| Compound | Space group | System | measured | Functional | Remark | Result |
|---|---|---|---|---|---|---|
| Pd1 Pt2 S6 | P-31m | - | - | HSE06+D3 | - | calculated band gap 0.00 eV |
| Li1 Lu2 Rb1 S4 | R-3m | - | - | DD-r2SCANH with spin-orbit coupling | - | calculated band gap 3.70 eV |
| Co1 Si1 Zr1 | Pnma | - | - | r²SCAN | the magnetic order is undecided | net magnetic moment 0.27 μB/atom |
| K2 Li2 S4 Ti1 | I-42m | - | - | r2SCAN+rVV10 | - | formation energy -1.52 eV/atom |
| Li3 Lu1 Nd2 S6 | P-3m1 | - | - | r²SCAN | 4f levels left out | calculated least direct gap 2.73 eV |
| As1 Br1 Cl4 | P1 | - | - | r2SCAN+D4 | - | formation energy -0.60 eV/atom |
| scheelite-type NaReO₄ | - | - | density = 5.39 g/cm³ | r²SCAN | - | density 5.49 g/cm³; energy above competing phases -191 meV/atom; cohesive energy 5.31 eV/atom |
| Hf4C3Br2 | P-3m1 | - | - | r2SCAN+rVV10 | - | formation energy -1.26 eV/atom |
| Ti2RuOs3Ge2 | Pn-3m | - | - | r²SCAN | - | density 13.53 g/cm³; energy above competing phases 0 meV/atom; cohesive energy 6.49 eV/atom; states at Fermi level 0.01 per eV per atom |
| C4 Cu1 N4 Ni1 | Cmmm | - | C4 Cu1 N4 Ni1 (Cmcm): band gap = 2.7 eV (powder, diffuse reflectance edge) | r²SCAN | - | calculated band gap 1.56 eV |
| TaON | P21/m | compare: structure | TaON (P21/c): volume = 10.76 Å³/atom (diffraction) | DFT-LDA | - | volume in LDA 10.45 Å³ per atom; formation energy in LDA -2.224 eV per atom |
| I4 Ta1 | Cmc2₁ | - | - | r2SCAN+rVV10 | - | formation energy -0.53 eV/atom |
| Fe2 Ir1 Ni1 Pt1 | R3m | - | - | r²SCAN | - | net magnetic moment 1.70 μB/atom |
| vacancy-ordered double perovskite Rb₂PdI₆ | - | - | - | HSE | - | calculated band gap 0.38 eV |
| Mg3 Pt2 Y4 | P2/m | - | - | r²SCAN | - | net magnetic moment 0.00 μB/atom |
| Cd2 Pd1 Sr5 | Fmmm | - | - | r²SCAN | - | largest atomic moment 0.08 μB; magnetisation 0.01 T; size of the spin polarisation at Fermi level 6 %; lead of parallel spins over the best other order 16.4 meV per magnetic atom |
| F6 Pb1 Zr1 | P-6 | - | - | HSE | - | formation energy -3.30 eV/atom |
| Rb2Ni3Se4 | Fddd | - | - | HSE | - | net magnetic moment 0.00 μB/atom |
| RbLi4Br5 | I-4 | - | - | r²SCAN | - | volume 28.9 Å³/atom |
| Al6 Pt1 Si4 Tb2 | R-3m | - | - | GGA-PBE | - | formation energy -0.52 eV/atom |
| BaAlH3 | Cmcm | - | - | r²SCAN | - | volume 17.1 Å³/atom |
| AlCrO3 | R-3 | - | - | r²SCAN | - | density 4.64 g/cm³; energy above competing phases 16 meV/atom; cohesive energy 5.98 eV/atom |
| Cu1 Fe2 K1 S4 | P2 | - | - | r²SCAN | - | density 2.98 g/cm³; cohesive energy 4.01 eV/atom |
| Br2 S2 V1 | P-1 | - | - | r2SCAN+rVV10 | - | volume 23.3 Å³/atom |
| Sc3 Sn3 Zr2 | P6₃/mcm | - | - | r²SCAN | - | density 5.99 g/cm³; cohesive energy 4.84 eV/atom; states at Fermi level 0.821 per eV per atom |
| GdV6Sn4 | R-3m | - | - | r²SCAN | - | largest atomic moment 7.13 μB; magnetisation 0.36 T; size of the spin polarisation at Fermi level 3 %; lead of parallel spins over the best other order -33 meV per magnetic atom |
| As2 F7 K9 Mn2 | I4/mmm | - | - | r²SCAN | - | density 2.89 g/cm³; energy above competing phases 51 meV/atom; cohesive energy 3.51 eV/atom; states at Fermi level 0.02 per eV per atom |
| Be1 F3 O2 P1 | Ima2 | - | - | an optimally tuned hybrid (PBE-based) | - | calculated excess of the least direct gap over the band gap, by the optimally tuned hybrid 0.16 eV; tuned share of exact exchange at short range 41.8 %; spread of the Wannier function that it's tuned on 0.79 Å² |
| Bi3 Ca1 O4 Te2 | Cmcm | - | - | r²SCAN | - | calculated band gap 0.00 eV |
| Al1 Ba1 F6 Rb1 | F-43m | - | - | r²SCAN | - | formation energy -3.85 eV/atom |
| Co1 Li1 O4 P1 | Pc | - | Co1 Li1 O4 P1 (olivine, Pnma): ordered moment = 3.35 μB (for Co); Co1 Li1 O4 P1 (olivine, orthorhombic, Pnma): saturation moment per atom = 0.5143 μB (along b, pulsed-field magnetization) | r2SCAN+U | - | largest atomic moment 2.53 μB; magnetisation 0.00 T; lead of parallel spins over the best other order -2 meV per magnetic atom |
| Sb2 Se1 Te2 | R3m | - | Sb2 Se1 Te2 (alloy, R-3m): band gap = 0.38 eV (4.2 K, infrared transmission) | HSE | - | calculated band gap 0.69 eV |